Simulation summary

At the HSEsol level, Ge1 Mg1 N2 [R-3m] shows a calculated E<sub>gap</sub> of 3.39 eV. As measured, Ge1 Mg1 N2 (Pna21) has a band gap of 4.28 eV (film, optical transmittance).
According to PBE+D3(BJ)+SOC, NaCl-type CsBr (remark: doubtful) has a hole effective mass m<sub>h</sub>* harmonically averaged over directions of 1.524 m₀.
At the PET-OMat-S (machine-learned potential) level, Cu2 Fe1 S1 Se2 [P3m1] (uniaxially strained by -1% along [11-20]) shows a strain energy of -0.723 meV per atom and a uniaxial stress σ (positive in tension) of -0.406 GPa.
At the DFT (LDA) level, Be1 Br2 [Ibam] shows a hole effective mass m<sub>h</sub>* harmonically averaged over directions of 2.631 m₀.
At the MACE-MPA-0 (machine-learned potential) level, La2 Pb1 S6 Sn1 [I4/m] shows a volume of 25.8 Å3/atom.
At the DFT-PBEsol level, Cu1 Zr1 [Cm] (biaxially strained by +3% in the (010) plane) shows a volume of 17.3 Å3/atom.
According to PBE+D3(BJ), Bi1 Sb1 Se2 Te1 [R3m] (biaxially strained by -1.5% in the (0001) plane) has a volume of 28.5 Å3/atom.
According to DFT (r2SCAN), Si4 Ti1 V1 [Amm2] (biaxially strained by +1.2% in the (010) plane) has a DOS near E<sub>F</sub> (about ±0.2 eV) of 0.431 states/eV per atom.
According to hybrid DFT (HSE06), Fe1 La2 Na1 O6 [R-3] has a calculated E<sub>gap</sub> of 2.55 eV.
At the PET-OMat-S (machine-learned potential) level, VHfCN [R3m] (+1% uniaxial strain along [1-100]) shows a strain energy of 1.203 meV per atom and a uniaxial stress σ (positive in tension) of 3.627 GPa.
At the DFT-PBE level, Ag9InSnBi [Amm2] (+0.75% uniaxial strain along [100]) shows a DOS near E<sub>F</sub> (about ±0.4 eV) of 0.280 states/eV per atom.
According to PET-MAD-S 1.6 (machine-learned potential), β-quartz SiO<sub>2</sub> (biaxially strained by -1.6% in the (0001) plane) has a strain energy of 3.109 meV per atom and a mean in-plane stress σ<sub>∥</sub> (positive = tensile) of -2.271 GPa.
According to DFT-PBE, ordered CdSe<sub>0.5</sub>Te<sub>0.5</sub> [R-3m] has a volume of 26.4 Å3/atom.
At the DFT-PBE level, ordered ZnSn<sub>0.25</sub>Ge<sub>0.25</sub>Si<sub>0.5</sub>N<sub>2</sub> [P1] (uniaxially strained by -2% along [100]) shows an a-axis lattice constant of 5.127 Å, a length of lattice vector b of 5.502 Å, a lattice parameter c of 6.534 Å, a ρ<sub>calc</sub> of 5.596 g/cc, a mean NN distance of 1.862 Å and a shortest Sn–neighbor distance in the first coordination shell of 2.028 Å.
According to DFT-PBEsol, O4 Sc1 Ta1 [Cmc2<sub>1</sub>] (under an applied pressure of 6 GPa) (remark: doubtful) has a hole effective mass m<sub>h</sub>* harmonically averaged over directions of 2.574 m₀.
According to DFT-PBEsol, zinc-blende SiGe [F-43m] has a volume of 21.5 Å3/atom.